Task: estimate the BEEF-vdW result for Ba2SrWO6 (Fm-3m).
Answer: atomic volume 16.5 Å³/atom

Task: estimate the AM05 result for Ta₄MoPd (P4/mmm, no. 123).
Answer: atomic volume 16.7 Å³/atom

Task: estimate the HSE06 hybrid DFT result for Sr₂PtZnN (P4/mmm, no. 123).
Answer: atomic volume 22.7 Å³/atom

Q: What does DFT (PBEsol) give for RhPt₂Sn (P4/mmm, no. 123)?
A: The atomic volume is 15.6 Å³/atom.

Q: What does r2SCAN meta-GGA give for LaAg4Ga2 (I4/mmm)?
A: The atomic volume is 19.4 Å³/atom.

Task: estimate the r2SCAN+D3(BJ) result for CaZn₂TeO₆ (R3, no. 146).
Answer: atomic volume 11.7 Å³/atom

Task: estimate the SevenNet-l3i5 (machine-learned potential) result for PbCl2 (P21/m).
Answer: atomic volume 30.8 Å³/atom
In experiments on PbCl2 (Pnma), the volume is 25.91 Å³/atom (diffraction).

Q: What does r2SCAN+D4 give for α-silver gallate (ε_[0001] = -1%, uniaxial)?
A: The atomic volume is 11.8 Å³/atom.
In experiments on unstrained AgGaO2 (Pna21), the volume is 13.59 Å³/atom (293 K, diffraction).

Task: estimate the r2SCAN meta-GGA result for HfCo2Ag (P4/mmm).
Answer: atomic volume 14.1 Å³/atom

Task: estimate the BEEF-vdW result for BaAg₂VS₄ (I222, no. 23).
Answer: atomic volume 24.7 Å³/atom

Task: estimate the rSCAN result for Hg₃Te₂I₂ (I2₁3, no. 199).
Answer: atomic volume 37.4 Å³/atom
Experimentally, Hg3Te2I2 (C2/c) has a volume of 34.77 Å³/atom (diffraction).

Task: estimate the PET-MAD-S 1.6 (machine-learned potential) result for Li2CdSnS3Se (Cm).
Answer: atomic volume 23.5 Å³/atom